compound  symmetry  system  functional  remark  result  experiment
MgTaCo2  Fm-3m  -  MS1  -  atomic volume 13.5 Å³/atom  -
barium calcium lanthanum nitride Ba3CaLa2N4  Pm, #6  at p = 3 GPa  BEEF-vdW  -  electronic density of states near the Fermi level (within about 0.2 eV) 0.341 states/eV per atom  -
Ag2Se3Si  Cc, #9  at p = 3 GPa  DD-PBE0  -  theoretical band gap 1.76 eV  -
titanium platinum sulfide Ti3PtS8  P-3m1, #164  -  rev-vdW-DF2  -  electronic density of states near the Fermi level (within about 0.4 eV) 0.263 states/eV per atom  -
intermetallic USn3  P4/mmm, #123  under biaxial strain of +4.5% in the (110) plane  MGGAC  -  electronic density of states near the Fermi level (within about 0.4 eV) 0.533 states/eV per atom; max. atomic spin moment ms 2.629 μB  -
PbMn4Se2Te3  I-4m2  on the lattice of PbCd4Se2Te3  r²SCAN  -  theoretical band gap 0.91 eV  -
zinc selenide Zn9Se8  Fm-3m, #225  -  r²SCAN  -  electronic density of states near the Fermi level (within about 0.4 eV) 0.181 states/eV per atom  -
B2O6PtSr  R-3, #148  -  mBJ  -  CBM effective mass 2.16 mₑ  -
intermetallic PdAuAl2  Fm-3m, #225  -  HSE06  -  theoretical band gap 0.00 eV  -
C10H10Cl2HgN6O2  P-1  at 0.5 GPa  rVV10  -  atomic volume 10.6 Å³/atom  C10H10Cl2HgN6O2 (P-1) at ambient pressure: volume 11.54 Å³/atom (298 K, diffraction)
intermetallic Ba2CuCd4Al3  P-4m2, #115  -  optPBE-vdW  -  theoretical band gap 0.00 eV  -
V5Mo3  P4/mmm  -1.2% uniaxial strain along [001]  r²SCAN  -  atomic volume 14.0 Å³/atom  -
GeMg2O4  Fd-3m, #227  at p = 2.5 GPa  r²SCAN+D3(BJ)  -  CBM effective mass 0.36 mₑ  -
InAlPSb  P-4m2  on the lattice of GaAlPSb  r²SCAN  -  mean NN distance 2.456 Å; mean distance between the indium site and the 4 closest atoms 2.583 Å  -
Tl2SiS3  C2/m  -  r²SCAN  -  reciprocal of the direction-averaged inverse hole effective mass 0.668 mₑ  -
In3GaTeS3  Pm  -  GGA-PBEsol  -  lowest ω_opt(Γ) (< 0 if imaginary) 38.44 cm⁻¹  -
C17Fe5PdO16  P-1  -  r²SCAN+rVV10  -  enthalpy of formation -0.64 eV per atom  -
Cu2WO5  C2/m  -  r²SCAN  -  lattice parameter a 9.504 Å; cell length b 6.578 Å; c-axis length 8.138 Å; mass density 5.975 g/cm³; mean NN distance 1.840 Å; β (conventional cell) 121.3 deg  -
Ru4SiGe  Pmc21  -  LDA  -  electronic density of states near the Fermi level (within about 0.4 eV) 0.846 states/eV per atom  -
intermetallic PuRh3  Pm-3m, #221  -  MS-B86bl  -  theoretical band gap 0.00 eV  band gap 0 eV (AuCu3 type, metallic, no gap)
α-MoO3  Pnma  +2.4% biaxial strain in the (010) plane  r²SCAN+rVV10  -  largest O–ligand distance in the first coordination shell 1.940 Å; perpendicular strain ε⊥ along the (010) normal -0.718 %  -
O'3-NaNiO2  C2/m, #12  -  GGA-PBEsol  -  theoretical band gap 0.00 eV  -
intermetallic Sc3Ni2Cd  P4/mmm, #123  -  LDA  -  enthalpy of formation -0.47 eV per atom  -
AuEuFTe  P4/nmm, #129  -  SevenNet-l3i5 (machine-learned potential)  -  lowest ω_opt(Γ) (< 0 if imaginary) -36.77 cm⁻¹  -
CrCoPd6  P4/mmm  -  HSE03  not the ground state  electronic density of states near the Fermi level (within about 0.2 eV) 0.664 states/eV per atom; spin polarisation near the Fermi level -44.69 %; max. atomic spin moment ms 3.607 μB  -
intermetallic CoPb2  Fddd, #70  fixed CoIn2 cell  GGA-PBEsol  -  electronic density of states near the Fermi level (within about 0.4 eV) 0.700 states/eV per atom  -
C6H6Cl6FeO9Ru2  P-1, #2  -  r²SCAN  -  total magnetic moment per atom 0.13 μ_B/atom  -
FePt8  I4/mmm  -  r²SCAN  -  electronic density of states near the Fermi level (within about 0.2 eV) 0.847 states/eV per atom; spin polarisation near the Fermi level -0.52 %; max. atomic spin moment ms 3.534 μB  -
BeCd3S2Te2  Pm, #6  under biaxial strain of -1.5% in the (001) plane  HSE06  -  theoretical band gap 1.23 eV  -
iron cobalt germanide Fe2CoGe  F-43m, #216  uniaxially strained by +2% along [001], zero transverse strain  r²SCAN  doubtful: the reference from which the result counts may be unsound  strain energy 1.657 meV per atom  -
C11H20N2O3  P1  at 2 GPa  r²SCAN+D4  -  theoretical band gap 5.24 eV  -
strontium zirconium oxide Sr2Zr3O8  C2/m, #12  -  HSE06  -  theoretical minimum vertical band gap 5.760 eV; reciprocal of the direction-averaged inverse hole effective mass 2.138 mₑ  -